Calculated properties

In the lab, unstrained In0.5Ga0.5P (alloy, F-43m) shows a highest zone-centre phonon of 372 cm⁻¹ (infrared transmission). PBE predicts that CuPt-ordered In₀.₅Ga₀.₅P (R3m, rhombohedral) (-2% isotropic strain within the (0001) plane) (remark: without LO-TO splitting) has a maximum zone-center phonon frequency (no LO-TO splitting) of 345 cm^-1. PBE gives MgCu₃O₄ (P-43m, cubic) (at a pressure of 4 GPa) a unit-cell edge length a of 4.516 Å, a mass density of 5.028 g cm⁻³, an average distance from each atom to its closest neighbor of 1.954 Å, a smallest first-neighbour distance of oxygen of 1.953 Å, a longest O bond length in the first coordination shell of 1.964 Å and a ΔV/V_0 of -2.846 %. GFN1-xTB (tight binding) gives Mo₃ReS₈ (Imm2, orthorhombic) (remark: doubtful: it relaxed to a cell whose proportions differ from the given one's by over 8%; without LO-TO splitting) a maximum zone-center phonon frequency (no LO-TO splitting) of 402 cm^-1. AM05 predicts that FeCo₂Pt (Pmm2, orthorhombic) has a calculated energy band gap of 0.00 eV. r2SCAN gives indium monofluoride (InF) (Fm-3m, cubic) a calculated energy band gap of 0.99 eV. MACE-MPA-0 (machine-learned potential) gives BaSrZr2S6 (P-6m2) a mean atomic volume of 25.9 Å³/atom. SevenNet-l3i5 (machine-learned potential) gives LaYAl₂O₆ (P4/mmm, tetragonal) (remark: without LO-TO splitting) a maximum zone-center phonon frequency (no LO-TO splitting) of 746 cm^-1. revPBE+D3(BJ) gives rock-salt LaAs (Fm-3m) (remark: doubtful) a N(E) within ~0.2 eV of E_F of 0.115 states/eV per atom. PBEsol gives ZrMoSi₄ (P2, monoclinic) (+0.8% axial strain in the [001] direction) a N(E) within ~0.4 eV of E_F of 0.316 states/eV per atom. PBE predicts that a 2D sheet of tin monoxide (SnO) has an ionisation energy of 5.01 eV. r2SCAN gives ordered Hf₀.₅Ti₀.₅Si (P2₁/m, monoclinic) (+2.4% isotropic strain within the (001) plane) a N(E) within ~0.2 eV of E_F of 0.264 states/eV per atom and an average in-plane stress (σ_xx + σ_yy)/2 (tensile > 0) of 6.618 GPa. optB88-vdW gives TiMoS2Se2 (Pm) (on the lattice of WMoS2Se2) a N(E) within ~0.2 eV of E_F of 0.643 states/eV per atom. LDA gives GaAlO₃ (R3c, rhombohedral) (remark: doubtful: it includes the strain energy of another functional's geometry) a formation energy per atom of -2.79 eV atom⁻¹. PBE gives Co₃NiSi₈ (Pmmm, orthorhombic) (+2% axial strain in the [001] direction) a mean atomic volume of 13.0 Å³/atom. Experimentally, MgGeO3 (ilmenite, R-3) at ambient pressure has a density of 4.97 g/cm³. PBE+D3(BJ) gives magnesium metagermanate (MgGeO₃) (P4mm, tetragonal) (at a pressure of 1 GPa) a unit-cell edge length a of 3.485 Å, a c of 4.649 Å, a mass density of 4.261 g cm⁻³, an average distance from each atom to its closest neighbor of 1.863 Å, a smallest first-neighbour distance of magnesium of 2.082 Å and a longest Mg bond length in the first coordination shell of 2.082 Å. r²SCAN+rVV10 gives HfPtSe₄ (C2/m, monoclinic) (remark: doubtful) a N(E) within ~0.2 eV of E_F of 0.071 states/eV per atom. MACE-MPA-0 (machine-learned potential) gives MgCu2O4 (I41/a) a mean atomic volume of 10.1 Å³/atom. optB86b-vdW gives Bi₃SbS₆ (R-3m, rhombohedral) a mean atomic volume of 25.6 Å³/atom. PBE predicts that T1-phase sodium niobate (Cmcm, orthorhombic) (remark: doubtful) has a harmonic average of the effective mass of holes over crystal directions of 1.801 m_0. LDA gives cesium sodium yttrium chloride (Cs₂NaYCl₆) (Fm-3m, cubic) a ⟨ε_∞⟩ of 2.889, a directionally averaged long-wavelength refractive index of 1.700 and a birefringence (n_e − n_o) of 0.000. PBEsol predicts that CdZnTe2 (P3m1) (at 6 GPa) (remark: without LO-TO splitting) has a maximum zone-center phonon frequency (no LO-TO splitting) of 207 cm^-1. LDA gives In2AlPAs2 (Cm) (-0.8% uniaxial strain along [010]) a unit-cell edge length a of 13.62 Å, a b lattice parameter of 4.086 Å, a c of 5.837 Å, a mass density of 4.946 g cm⁻³, an average distance from each atom to its closest neighbor of 2.435 Å and a smallest first-neighbour distance of aluminum of 2.344 Å. rev-vdW-DF2 gives MnTiO₂Br₂ (Pmm2, orthorhombic) (uniaxial [100] strain of +2%, laterally clamped) an average distance from each atom to its closest neighbor of 2.183 Å, a smallest first-neighbour distance of bromine of 2.514 Å and a longest Br bond length in the first coordination shell of 2.620 Å. PBEsol gives LiAgF₂ (Cm, monoclinic) a unit-cell edge length a of 10.57 Å, a b lattice parameter of 2.856 Å, a c of 10.03 Å, a mass density of 5.526 g cm⁻³, an average distance from each atom to its closest neighbor of 2.048 Å and an angle β between the conventional lattice vectors a and c of 114.5 degrees. PBE predicts that W₃Ag (P2/m, monoclinic) (at a pressure of 7.5 GPa) has a mean atomic volume of 16.0 Å³/atom. MACE-MPA-0 (machine-learned potential) predicts that Pb₂CaTa₃O₉ (P4/mmm, tetragonal) has a mean atomic volume of 13.4 Å³/atom. MACE-MPA-0 (machine-learned potential) predicts that NbWAl₁₀ (P312, trigonal) has an incompressibility of 143 GPa. PET-MAD-S 1.6 (machine-learned potential) gives CsKTeCl₆ (F-43m, cubic) ((111)-plane biaxial strain: +4.5%, cell clamped out of plane) an E_strained − E_unstrained of 9.392 meV atom⁻¹ and an average in-plane stress (σ_xx + σ_yy)/2 (tensile > 0) of 0.912 GPa. PET-OMAD-S (machine-learned potential) predicts that ordered Ge₁.₅Si₁.₅N₄ (Cc, monoclinic) (-1% isotropic strain within the (100) plane) has a mean atomic volume of 11.3 Å³/atom. In experiments on RbMnF3 (Pm-3m), the bulk modulus is 67.5 GPa (single crystal, 300 K, from measured elastic constants, sound velocity). r2SCAN predicts that perovskite rubidium manganese fluoride (remark: not the ground state) has an incompressibility of 74 GPa. PBEsol gives normal spinel magnesium orthotitanate a calculated energy band gap of 4.50 eV. revTPSS gives B2 IrAl (at a pressure of 3 GPa) a N(E) within ~0.2 eV of E_F of 0.241 states/eV per atom and an average Fermi velocity of 4.897 10⁵ m/s.